We ran r2SCAN on VSe2 (space group Pbca) (on the lattice of HfSe2) and found that its net magnetic moment μ is 0.3 Bohr magnetons per atom. When Bi1 Ca1 (space group P6_3/mmc, #194) (-1.6% (0001) biaxial strain) is calculated with r2SCAN, the a is 4.817 Å, the lattice constant c is 6.736 Å, the density is 6.110 g/cm3, the average nearest-neighbor distance is 3.251 Å, the shortest bond length from Ca to its first coordination sphere is 3.251 Å and the maximum first-shell bond length around calcium is 3.251 Å. When Al4PAsSb2 (space group Pmm2) is calculated with r2SCAN (remark: doubtful), the me* is 0.32 m_0. When Ga1 Hf2 Mn3 (space group R-3m, #166) (+1% (0001) biaxial strain) is calculated with HISS (remark: without LO-TO splitting), the highest Γ-point phonon frequency is 331 cm^-1. When Cu1 Ga1 Zn2 (space group Pmm2, #25) is calculated with PET-OMAD-S (machine-learned potential), the E_form is 0.0 eV per atom. We ran MACE-MPA-0 (machine-learned potential) on Al3 Ga2 Se8 (space group C2/m, #12) and found that its volume is 23 Å3/atom. When Cr1 F6 Y1 (space group R-3, #148) (-1.5% (0001) biaxial strain) is calculated with HSE06, the lowest ω_opt(Γ) (< 0 if imaginary) is 41.69 cm^-1. When Cu3 Nb1 (space group P4/mmm, #123) is calculated with BEEF-vdW (remark: without LO-TO splitting), the highest Γ-point phonon frequency is 232 cm^-1. We ran PBEsol+D3(BJ) on C1 O2 (space group R-3m, #166) (pressurized to 1.5 GPa) (remark: without LO-TO splitting) and found that its highest Γ-point phonon frequency is 2309 cm^-1. As measured, C1 O2 (alpha-C1 O2 (cubic), Pa-3) has a highest zone-centre phonon of 2344 cm⁻¹ (film, 65 K, infrared transmission spectroscopy). When Ba1 Cu3 O6 Sr2 (space group C2/m, #12) is calculated with r2SCAN, the average distance between Sr and its 8 nearest neighbours is 2.640 Å and the average distance between Ba and its 8 nearest neighbours is 2.702 Å. We ran PBEsol on Lu3 S8 Y1 (space group P1, #1) and found that its lowest ω_opt(Γ) (< 0 if imaginary) is 60.17 cm^-1, its mean electronic dielectric constant ε∞ is 7.541 and its orientationally averaged refractive index in the long-wavelength limit is 2.746. When Ag3 Y2 Zr1 (space group P-3m1, #164) is calculated with r2SCAN, the mean density of states in a window of roughly ±0.2 eV centred on EF is 1.114 states/eV per atom, the intraband plasma frequency ωp (isotropic average) is 3.595 eV, the basal-plane Drude plasma energy ħω_p is 3.731 eV, the c-axis Drude plasma frequency is 3.307 eV, the product of resistivity and electron mean free path, averaged over directions is 12.85 10⁻¹⁶ Ω m² and the in-plane ρλ product is 12.15 10⁻¹⁶ Ω m². We ran PBEsol on TiV2Ru (space group F-43m) and found that its C44 is 50.18 GPa, its isotropic Poisson ratio (VRH) is 0.360, its vL (polycrystal) is 6.266 km/s, its transverse acoustic velocity vT in polycrystalline form is 2.927 km/s and its θD^el is 411.8 K. When C1 Sn1 (space group P4_2/mnm, #136) (under uniaxial strain of +1% in the [001] direction) is calculated with r2SCAN (remark: doubtful), the static dielectric constant κ is 13. We ran PBEsol on ordered In0.25Ga0.75Sb0.25As0.75 (space group Pm, #6) and found that its volume is 25 Å3/atom. We ran SG4 on ordered Mg0.5Hg0.5S (space group R-3m, #166) and found that its direction-averaged hole mass mh (harmonic mean) is 0.960 m_0, its C11 is 54.01 GPa, its C12 is 26.80 GPa, its C13 is 33.11 GPa and its C33 is 198.3 GPa. We ran r2SCAN on Th3P4-type Hf3N4 (under uniaxial strain of -3% in the [110] direction) (remark: doubtful) and found that its static dielectric constant κ is 39. Experiment gives Hf3N4 (amorphous) a static permittivity of 30 (film, grown by atomic layer deposition). We ran r2SCAN on Al2 B3 N3 P2 (space group R3m, #160) (remark: doubtful: two programs disagree under PBEsol) and found that its lattice constant c is 45.22 Å. We ran r2SCAN+D3(BJ) on Pd1 Ta2 (space group P4/nmm, #129) and found that its E_form is -0.3 eV per atom. We ran BEEF-vdW on MgNa2SnSSe3 (space group Cm) and found that its me* is 0.28 m_0. We ran PBEsol on TiPdIn (space group Cmcm) (remark: doubtful: two programs disagree under PBEsol) and found that its net magnetic moment μ is 0.2 Bohr magnetons per atom. We ran HISS+SOC on Au1 Cl2 K1 (space group P6_3/mmc, #194) and found that its me* is 0.67 m_0. When ordered Sr0.5Ca0.5AuAs (space group Imm2, #44) is calculated with HSE06, the calculated band gap Eg is 0.0 eV. When Al1 O3 Y1 (space group Imma, #74) (-3% axial strain along [100] at fixed cross-section) is calculated with r2SCAN, the calculated band gap Eg is 5.0 eV. We ran PBEsol on Cd2 O6 Sb1 Y1 (space group R3, #146) (lattice fixed to that of YCd2AsO6) and found that its lowest ω_opt(Γ) (< 0 if imaginary) is 91.00 cm^-1, its mean electronic dielectric constant ε∞ is 4.527, its orientationally averaged refractive index in the long-wavelength limit is 2.128 and its signed birefringence (nε − nω) is -0.064. When ordered Ga0.5Al0.5BN2 (space group Cm, #8) is calculated with r2SCAN, the E_form is -0.9 eV per atom. When Ca1 Cd1 H6 Ru1 (space group Cm, #8) is calculated with PBEsol, the volume is 9 Å3/atom. When bcc Ru is calculated with LDA (VWN), the mean density of states in a window of roughly ±0.2 eV centred on EF is 1.976 states/eV per atom and the average Fermi velocity is 3.634 10⁵ m/s. When Sr5Al (space group R32) (on the lattice of Sr5Mg) is calculated with HSE06 (remark: doubtful: the average over energy may be far from the value at the Fermi level itself, and can even change the other way), the mean density of states in a window of roughly ±0.2 eV centred on EF is 1.024 states/eV per atom. We ran r2SCAN on Fr1 Nb1 S4 Tl2 (space group I-42m, #121) and found that its direction-averaged hole mass mh (harmonic mean) is 0.723 m_0. We ran r2SCAN on HfZrCuZn (space group P4mm) (on the lattice of HfZrPdZn) and found that its mean density of states in a window of roughly ±0.2 eV centred on EF is 1.078 states/eV per atom, its average Fermi velocity is 2.146 10⁵ m/s, its intraband plasma frequency ωp (isotropic average) is 3.416 eV, its basal-plane Drude plasma energy ħω_p is 3.543 eV, its c-axis Drude plasma frequency is 3.146 eV and its product of resistivity and electron mean free path, averaged over directions is 12.64 10⁻¹⁶ Ω m². When CaAlLaGa (space group F-43m) is calculated with PBEsol, the lowest ω_opt(Γ) (< 0 if imaginary) is 115.1 cm^-1, the electron-phonon coupling constant λ is 0.770 and the electronic mean free path ℓ at 300 K is 3.067 nm.